## delafossite CuLaO2 (#166)
HSE06+D3 results
average volume per atom: 18 Å³ per atom
experiment: volume 18.10 Å³/atom (diffraction)

## marcasite-type RuAs2
r2SCAN results
average volume per atom: 17 Å³ per atom
experiment: volume 16.61 Å³/atom (diffraction)

## Ag2BeGeS4 (I-42m)
r2SCAN+rVV10 results
average volume per atom: 19 Å³ per atom

## InZn2AgSe4 (#31)
r2SCAN+rVV10 results
average volume per atom: 25 Å³ per atom